crystal; symmetry; case; functional; remark; result; measured
Mo2TiTe6; C2/m; -; rVV10; doubtful; D(E) averaged from about 0.2 eV below to about 0.2 eV above EF 0.429 states/eV per atom; -
CrW2; C2/m; -; GGA-PBEsol; -; "D(E) averaged from about 0.2 eV below to about 0.2 eV above EF 0.583 states/eV per atom; Hill-averaged shear modulus GH 132.2 GPa; VRH Young's modulus 346.1 GPa; Poisson's ratio νH in the Hill approximation 0.309; polycrystalline longitudinal elastic wave velocity vl 5.431 km s⁻¹; vt (polycrystal) 2.853 km s⁻¹"; -
NiSn; P63/mmc; +0.75% uniaxial strain along [0001]; WC; -; "D(E) averaged from about 0.2 eV below to about 0.2 eV above EF 0.524 states/eV per atom; mean Fermi speed 6.930 10⁵ m/s"; -
HfRuCu4; F-43m; -; SCAN; -; D(E) averaged from about 0.2 eV below to about 0.2 eV above EF 0.823 states/eV per atom; -
Mo3AlGa2Sb3; Fmm2; -1.6% biaxial strain in the (100) plane; GGA-PBEsol; -; "D(E) averaged from about 0.2 eV below to about 0.2 eV above EF 0.140 states/eV per atom; elastic strain energy 10.66 meV atom⁻¹; mean in-plane stress σ∥ (positive = tensile) -6.621 GPa"; -
HfCu4Au; F-43m; -; vdW-DF-C09; -; D(E) averaged from about 0.2 eV below to about 0.2 eV above EF 0.524 states/eV per atom; -
Cu2HgTe2; Pmmn; -; AM05; doubtful; D(E) averaged from about 0.2 eV below to about 0.2 eV above EF 0.367 states/eV per atom; -
Zn2GeSiSb4; I-42m; -; r2SCAN+SOC; -; D(E) averaged from about 0.2 eV below to about 0.2 eV above EF 0.061 states/eV per atom; -
MgSnTe2; R-3m; at 1 gigapascals; BLYP; -; D(E) averaged from about 0.2 eV below to about 0.2 eV above EF 0.023 states/eV per atom; -
Ta6O; C2/m; (001) in-plane biaxial strain of +1.2%; GGA-PBEsol; -; "D(E) averaged from about 0.2 eV below to about 0.2 eV above EF 0.513 states/eV per atom; elastic strain energy 4.607 meV atom⁻¹; mean in-plane stress σ∥ (positive = tensile) 3.869 GPa"; -
Mo2PtAu; Cmmm; -; revTPSS; -; "D(E) averaged from about 0.2 eV below to about 0.2 eV above EF 0.886 states/eV per atom; mean Fermi speed 3.764 10⁵ m/s"; -
Ti2Nb2Ru; R-3m; -; WC; -; D(E) averaged from about 0.2 eV below to about 0.2 eV above EF 1.229 states/eV per atom; -
SrAu2ZnSn; I-4m2; -; HSE; -; D(E) averaged from about 0.2 eV below to about 0.2 eV above EF 0.407 states/eV per atom; -
Ru3Al5; Cmm2; -; SOGGA; -; D(E) averaged from about 0.2 eV below to about 0.2 eV above EF 0.283 states/eV per atom; -
TiCoGe; P63/mmc; lattice parameters set to MnCoGe values; GGA-PBEsol; -; "D(E) averaged from about 0.2 eV below to about 0.2 eV above EF 0.653 states/eV per atom; maximum local spin moment 0.000 Bohr magnetons"; -
Zr4RhCu; Cmmm; -; optB86b-vdW; -; D(E) averaged from about 0.2 eV below to about 0.2 eV above EF 0.582 states/eV per atom; -
Heusler Co2MnGa; -; (111) in-plane biaxial strain of +1%; WC; -; "D(E) averaged from about 0.2 eV below to about 0.2 eV above EF 0.601 states/eV per atom; mean Fermi speed 1.878 10⁵ m/s; spin polarisation in the vicinity of the Fermi level 70.41 %; maximum local spin moment 2.649 Bohr magnetons"; unstrained Co2MnGa (L21, Fm-3m): ordered moment = 3 μB (for Mn)
TaFePtPd; I-4m2; (001) in-plane biaxial strain of -2%; r²SCAN; -; "D(E) averaged from about 0.2 eV below to about 0.2 eV above EF 0.662 states/eV per atom; mean Fermi speed 3.054 10⁵ m/s; spin polarisation in the vicinity of the Fermi level -58.88 %; maximum local spin moment 2.588 Bohr magnetons; elastic strain energy 13.01 meV atom⁻¹; mean in-plane stress σ∥ (positive = tensile) -7.367 GPa"; -
CaCu3Si; I4mm; -; HSE; -; D(E) averaged from about 0.2 eV below to about 0.2 eV above EF 0.294 states/eV per atom; -
Ti2Ni; I4/mcm; lattice parameters set to Hf2Ni values; HSE12s; -; D(E) averaged from about 0.2 eV below to about 0.2 eV above EF 0.665 states/eV per atom; -
FeRuRhGe; F-43m; -; PBEsol+SOC; -; "D(E) averaged from about 0.2 eV below to about 0.2 eV above EF 0.809 states/eV per atom; maximum local spin moment 3.001 Bohr magnetons; maximum on-site orbital magnetic moment (absolute value) 0.080 Bohr magnetons"; -
HfPtNi2; P4/mmm; -; HSE; -; "D(E) averaged from about 0.2 eV below to about 0.2 eV above EF 0.199 states/eV per atom; mean Fermi speed 3.488 10⁵ m/s; Hill-averaged shear modulus GH 100.2 GPa; VRH Young's modulus 259.5 GPa; C11 339.0 GPa; C12 156.0 GPa"; -
CaMn2P2; P21/m; -; MS0; -; "D(E) averaged from about 0.2 eV below to about 0.2 eV above EF 0.553 states/eV per atom; spin polarisation in the vicinity of the Fermi level 5.76 %; maximum local spin moment 2.637 Bohr magnetons"; CaMn2P2 (P-3m1): ordered moment = 4.2 μB (for Mn, give or take 0.5, at a low temperature, by neutron diffraction, on a single crystal)
In2PdNi; P4/mmm; -; AM05; -; "D(E) averaged from about 0.2 eV below to about 0.2 eV above EF 0.413 states/eV per atom; mean Fermi speed 8.027 10⁵ m/s; Hill-averaged shear modulus GH 39.28 GPa; VRH Young's modulus 107.6 GPa; C11 210.6 GPa; C12 72.76 GPa"; -
Nb3W5; I-4m2; -; HSE; -; D(E) averaged from about 0.2 eV below to about 0.2 eV above EF 0.407 states/eV per atom; -
YCo2P2; I4/mmm; -; OFR2; -; "D(E) averaged from about 0.2 eV below to about 0.2 eV above EF 0.377 states/eV per atom; spin polarisation in the vicinity of the Fermi level 5.41 %; maximum local spin moment 0.683 Bohr magnetons"; -
MnRuBi4; P2/m; -; HSE; not the ground state; "D(E) averaged from about 0.2 eV below to about 0.2 eV above EF 0.287 states/eV per atom; spin polarisation in the vicinity of the Fermi level -6.40 %; maximum local spin moment 3.780 Bohr magnetons"; -
W3Te; Pm-3n; -; r2SCAN+SOC; -; D(E) averaged from about 0.2 eV below to about 0.2 eV above EF 0.611 states/eV per atom; -
Au4CaSb2; R-3m; -; r²SCAN; -; D(E) averaged from about 0.2 eV below to about 0.2 eV above EF 0.197 states/eV per atom; -
Ni5PTe2; I4/mmm; -; rVV10; -; "D(E) averaged from about 0.2 eV below to about 0.2 eV above EF 0.680 states/eV per atom; Hill-averaged shear modulus GH 21.59 GPa; VRH Young's modulus 56.18 GPa; C11 129.6 GPa; C12 -11.09 GPa; C13 34.22 GPa"; -
cubic ZrAl3; -; at 6 gigapascals; HISS; -; "D(E) averaged from about 0.2 eV below to about 0.2 eV above EF 0.422 states/eV per atom; mean Fermi speed 7.676 10⁵ m/s"; -
Sc2HfCu2; P-3m1; lattice parameters set to Sc2HfIr2 values; BLYP; -; D(E) averaged from about 0.2 eV below to about 0.2 eV above EF 1.345 states/eV per atom; -